First-principles data

In the lab, WP2 (Cmc21) shows a density of 9.17 g/cm³ (MoP2 type). According to r²SCANh, WP$_2$ in Cmc2$_1$, No. 36 has a theoretical density of 9.28 g cm⁻³ and an energy above the convex hull of competing phases of -51 meV per atom. At the r²SCAN+rVV10 level, In$_3$W$_4$Se$_{11}$(0001) in P$\bar{3}$, No. 147 shows a surface energy γ of 0.19 J m-2. According to r²SCAN, a neutral N vacancy in Zr13Nb3N16 in Pm-3m (N-rich) has an E$_f$ of 0.63 eV. According to r²SCAN, ThCr2Si2-type SmCo2P2 (remark: 4f levels left out) has a calculated energy gap of 0.00 eV. According to r²SCAN+rVV10, SbAs$_3$(010) in Cm, No. 8 has a surface energy γ of 0.97 J m-2. According to HSE06, CsRbSiTe$_3$ in P2$_1$/c, No. 14 has a calculated minimum direct energy gap of 1.76 eV. At the HSE06 level, KAgS in Cmcm, No. 63 shows a calculated energy gap of 3.12 eV. At the r²SCAN level, Mn$_3$TiN$_4$ in P4/mmm, No. 123 (remark: the magnetic order is undecided) shows a magnetic moment of 0.00 μB per atom. At the r²SCAN level, MnFe4Hg in P4/nmm shows a V/N of 13.9 Å3/atom. At the r²SCAN level, Ca$_5$Ge$_2$Se$_2$S$_5$ in P2$_1$/m, No. 11 shows a theoretical density of 3.41 g cm⁻³, an energy above the convex hull of competing phases of 37 meV per atom and an E$_{coh}$ per atom of 4.50 eV per atom. At the r²SCAN+DMFT at 600 K, paramagnetic level, CsMnN$_2$ in Cmce, No. 64 (double counting: following, kelvin: 600) shows a DMFT gap in the paramagnetic phase of 0.0 eV and a m*/m$_{band}$ (DMFT) of 1.20. At the r²SCAN level, alpha-BiTaO$_4$ shows a magnetic moment of 0.00 μB per atom. According to HSE06, (NH$_4$)$_6$Tl$_3$Mg$_8$OsF$_{27}$ in R$\bar{3}$, No. 148 has a calculated energy gap of 4.05 eV. At the r²SCAN+U+rVV10 level, NiGa$_2$O$_4$ in Imma, No. 74 shows a magnetic moment of 0.00 μB per atom. At the r²SCAN level, NiCuAu$_6$In(001) in P1, No. 1 (slab: large) shows an E$_{ads}$(H) from r2SCAN of -0.11 eV, an E$_{ads}$(O) from r2SCAN of 0.73 eV and a hydrogen adsorption energy minus oxygen adsorption energy with the r2SCAN meta-GGA functional of -0.83 eV. Measurements on Al2Te3 (hexagonal, P63mc) find a band gap of 2.2 eV. Measurements on Al2Te3 (phase not stated) find a band gap of 2.5 eV. According to HSE06, Al2Te3 in I-42d has a calculated minimum direct energy gap of 3.12 eV and a calculated band gap with SOC of 3.03 eV. At the SCAN level, Cr$_2$C$_6$SbTe$_2$ in P$\bar{6}$m2, No. 187 shows a V/N of 17.9 Å3/atom. In experiments on TlInSe2 (I4/mcm), the band gap is 1.22 eV (single crystal, 300 K, indirect) and the smallest direct gap is 1.36 eV (TlSe type, single crystal, forbidden direct transition fit, optical absorption). According to QSGW with the vertex, tetragonal TlInSe2 in I4/mcm has a quasiparticle band gap from QSGW including vertex corrections of 1.64 eV and a minimum vertical gap E$_g$,dir at the vertex-corrected QSGW level of 1.64 eV. According to r²SCAN, W$_3$AlSi in P4/nmm, No. 129 has a modulus of rigidity of 146 GPa and a Young's modulus (Y) of 364 GPa. At the r²SCAN level, Zn2Sn3Ta2O13 in P-1 shows a K$_0$ of 186 GPa. According to HSE06, Ca4ZnO5 in I4 has a calculated minimum direct energy gap of 4.92 eV, a theoretical density of 3.89 g cm⁻³ and an energy above the convex hull of competing phases of 64 meV per atom. According to r²SCAN, Ti$_{12}$Pt$_2$Au$_4$C$_9$ in C2/m, No. 12 has a K$_0$ of 195 GPa. According to optB86b-vdW, BiInS in C2/m, No. 12 has an interlayer sliding barrier of 2.85 meV Å⁻² and a barrier height for layer gliding (at the higher-barrier gap where there are two) of 2.85 meV Å⁻². At the r²SCAN level, Zr9C8 in P-31m shows a modulus of rigidity of 159 GPa and a Young's modulus (Y) of 379 GPa. According to r²SCAN, beta-Hf$_2$O(PO$_4$)$_2$(100) has a VBM depth below vacuum of 7.79 eV. According to r²SCAN+U, Tl2WO4 in P-1 has a V/N of 18.3 Å3/atom. At the r²SCAN level, CsSr$_2$LaRu$_8$As$_8$ in P4/mmm, No. 123 shows a theoretical density of 7.37 g cm⁻³, an energy above the convex hull of competing phases of 5 meV per atom, an E$_{coh}$ per atom of 4.80 eV per atom and an electronic DOS g(E$_F$) of 0.41 per eV per atom. When LaGaO3 (Pnma) is measured, the volume is 11.74 Å³/atom (diffraction). According to r²SCAN, orthorhombic LaGaO$_3$ has a V/N of 11.8 Å3/atom. At the r²SCAN, for its lowest face level, ThCo$_3$ in Pnma, No. 62 shows a surface formation energy per unit area of 1.30 J m-2 and a work function Φ of 3.09 eV. At the RPBE level, the (100) surface of CuPdO2 in Pmmm shows a CO adsorption energy using the revised PBE functional of Hammer, Hansen and Nørskov of -0.37 eV, a COOH adsorption energy using the revised PBE functional of Hammer, Hansen and Nørskov of -0.79 eV and a RPBE adsorption energy difference (CO minus COOH) of 0.42 eV. At the HSE06 level, Cs2PtTe2 in C2/m shows a calculated energy gap of 1.82 eV. At the HSE06 with spin-orbit coupling where it matters, at 300 K level, Mg$_6$SbPN$_2$ in Fm$\bar{3}$m, No. 225 shows a HSE06 density-of-states hole mass m$_{dh}$ of 0.72 m_e.